- AlBNAs in Pmm2: HSE06 hybrid DFT bulk modulus 142 GPa
- AlKPH in P6₃mc: PET-OMat-S (machine-learned potential) shear modulus (Hill average) 26.01 GPa, Young's modulus (Hill average) 63.71 GPa, elastic constant C11 93.33 GPa, elastic constant C12 29.87 GPa, elastic constant C13 18.05 GPa, elastic constant C33 49.48 GPa
- Ni5SiAs in P4/mmm, +1% uniaxial strain along [001], other dimensions held: DFT (PBEsol) (remark: without LO-TO splitting) top optical phonon 321 cm-1
- Ti₂SiSn in I-4m2: DFT (PBEsol) bulk modulus 130 GPa
- AlZnAuTi in Pmmm: BLYP volume 17 Å³/atom
- SnLiCsS₂ in C2/m: r2SCAN+D3(BJ)-ATM mean electron mass 0.46 m_e
- BiCdS₂I in C2/m: r2SCAN meta-GGA (remark: without LO-TO splitting) top optical phonon 302 cm-1
- CrY₂N in R-3m, +3% equibiaxial strain in (0001), other strain components zero: r2SCAN meta-GGA lowest optical phonon at the zone centre (negative if imaginary) 72.05 cm⁻¹
- Pt7In in Fm-3m: PET-MAD-S 1.6 (machine-learned potential) (remark: without LO-TO splitting) top optical phonon 194 cm-1
- zinc-blende CdTe, +1.6% uniaxial strain parallel to [110]: HSE06 hybrid DFT density 5.609 g/cm³, mean distance to the nearest neighbour 2.843 Å, shortest distance from Te to its first shell of neighbours 2.843 Å, longest distance from Te to its first shell of neighbours 2.852 Å, mean transverse strain -0.525 %; vs measured: unstrained CdTe (F-43m): density = 6 g/cm³ (300 K)
- chlorargyrite (AgCl), -0.8% uniaxial strain parallel to [111]: DFT (PBEsol) volume 20 Å³/atom; vs measured: unstrained AgCl (Fm-3m): volume = 21.33 Å³/atom (diffraction)
- RhAuMg₂ in Fm-3m: r2SCAN-L calculated band gap 0.0 eV
- Zn₃HgCd₂Se₆ in P3m1, lattice fixed to that of Cd₂HgZn₃S₆: vdW-DF-C09 calculated smallest direct gap 0.735 eV
- ZrSrSi₂O₇ in C2, under biaxial strain of +1% in the (001) plane: HSEsol calculated smallest direct gap 6.357 eV
- alpha-Pt₂Si, +3.6% shear deformation between [110] and [001]: r2SCAN meta-GGA mean distance to the nearest neighbour 2.446 Å, shortest distance from Pt to its first shell of neighbours 2.446 Å, longest distance from Pt to its first shell of neighbours 2.983 Å
- CsClF6 in R-3m: r2SCAN meta-GGA energy of formation -1.3 eV/atom
- PbSi₆C₇ in R3m: r2SCAN meta-GGA hole mass (harmonic mean over directions) 0.628 m_e
- Sc₆SiGeC₂ in Fm-3m, under biaxial strain of +1.6% in the (001) plane: SevenNet-0 (machine-learned potential) volume 18 Å³/atom
- Cu₂Ir in P-3m1: r2SCAN meta-GGA phonon-limited resistivity at 300 K 10 μΩ cm
- W₃Nb₂Al in P4/mmm: DFT (PBEsol) lowest optical phonon at the zone centre (negative if imaginary) 86.97 cm⁻¹
- In₂CuAgTe₄ in I-4, pressurized to 3 GPa: OFR2 calculated smallest direct gap 0.426 eV
- Mg2SiO4 in Fd-3m: r2SCAN meta-GGA static permittivity 8; vs measured: Mg2SiO4 (forsterite, Pnma): static permittivity = 6.2 (at 1 MHz)
- Hg3Ga3Te2SeI3 in P31m: BLYP+D3 volume 33 Å³/atom
- TlSiP in R3m: PET-OMAD-S (machine-learned potential) volume 24 Å³/atom
- TiSiC2 in P63mc, at 20 GPa: TASK calculated band gap 1.3 eV
- Hf2Ge2SeS in P4mm: r2SCANh volume 18 Å³/atom
- TiSnPtS6 in P3m1: r2SCAN-L calculated smallest direct gap 0.580 eV
- tetragonal MoB, +1.5% shear deformation between [110] and [001]: DFT (PBEsol) lowest optical phonon at the zone centre (negative if imaginary) 163.6 cm⁻¹
- Nb5Mo3C4 in Cm: r2SCAN meta-GGA calculated band gap 0.0 eV
- ZnCd₂MgS₄ in P-42m, lattice fixed to that of MgCd₂ZnSe₄: revM11 calculated smallest direct gap 6.951 eV
- Ag2ZnSnS2Se2 in Fmm2: PET-OMat-S (machine-learned potential) shear modulus (Hill average) 16.95 GPa, Young's modulus (Hill average) 45.70 GPa, Poisson's ratio (Hill average) 0.348, longitudinal speed of sound in a polycrystal 3.777 km/s, transverse speed of sound in a polycrystal 1.823 km/s, elastic Debye temperature 207.8 K
- AgBa₂O₂F in R-3m: r2SCAN meta-GGA shear modulus (Hill average) 13.15 GPa, Young's modulus (Hill average) 36.34 GPa, elastic constant C11 80.37 GPa, elastic constant C12 51.15 GPa, elastic constant C13 40.35 GPa